DFT results

LaNbO4 (P2/c), with the lattice vectors of YNbO4 / DFT-r2SCAN / elastic-constant Debye temperature TD 477.2 K
cubic Sr2ZnMoO6, biaxially strained by -3% in the (110) plane / DFT-PBE (remark: doubtful) / average electron effective mass 1.52 m0
CdAl (R-3m) / DFT (LDA) / electronic DOS in a window of about ±0.2 eV centered on the Fermi energy 0.352 states/eV per atom / shear modulus (VRH average) 16.03 GPa / Young's modulus E in the Hill approximation 44.75 GPa / energy relative to the Fd-3m phase -103.9 meV/atom / ν_VRH 0.396 / isotropic aggregate VP 3.865 km/s
2H-AlP / DFT-PBEsol / c33 172.0 GPa / c44 36.09 GPa
SrPbCuO3 (Imm2), under 5 GPa / PBE+D3 / electronic DOS in a window of about ±0.2 eV centered on the Fermi energy 0.129 states/eV per atom
Zr2Pd3AlCl2 (I-4m2), under 1.5 GPa / PBE+D3(BJ) / electronic DOS in a window of about ±0.2 eV centered on the Fermi energy 0.535 states/eV per atom
Ta6NbC7 (Immm), biaxially strained by +2% in the (010) plane / DFT-r2SCAN (remark: doubtful) / E_strain 22.26 meV/atom
GeBiSbTe4 (R3m), biaxially strained by -2% in the (0001) plane / DFT-r2SCAN / calculated band gap 0.23 eV [measured: unstrained GeBiSbTe4 (trigonal, R-3m): band gap = 0.2 eV]
Ba2BiNbO6 (P4/mmm), on the lattice of Sr2BiNbO6 / LAK / electronic DOS in a window of about ±0.2 eV centered on the Fermi energy 0.123 states/eV per atom
lacunar spinel V4GaS8 (F-43m) / SevenNet-0 (machine-learned potential) / volume per atom 17.8 Å3/atom [measured: volume = 17.34 Å³/atom (diffraction)]
PtTe2 (P-3m1) / MACE-MPA-0 (machine-learned potential) / volume per atom 26.1 Å3/atom [measured: volume = 24.43 Å³/atom (diffraction)]
rock-salt CdS (Fm-3m) / SevenNet-0+D3(BJ) (machine-learned potential) / volume per atom 20.0 Å3/atom [measured: CdS (F-43m): volume = 24.81 Å³/atom (diffraction)]
InAl2PAs2 (I-4m2), under 1 GPa / GFN1-xTB (tight binding) / volume per atom 22.9 Å3/atom
Na3Cl2I (P-3m1) / DFT (LDA) (remark: without LO-TO splitting) / highest optical phonon frequency at Γ 225 cm-1
KLiH2S2 (P-4m2) / BLYP (remark: doubtful) / orientationally averaged effective hole mass (harmonic average) 1.198 m0
InGaO3 (R-3), +1.2% biaxial strain in the (0001) plane / DFT-PBEsol / volume per atom 11.3 Å3/atom [measured: unstrained InGaO3 (P63/mmc): volume = 11.42 Å³/atom (diffraction)]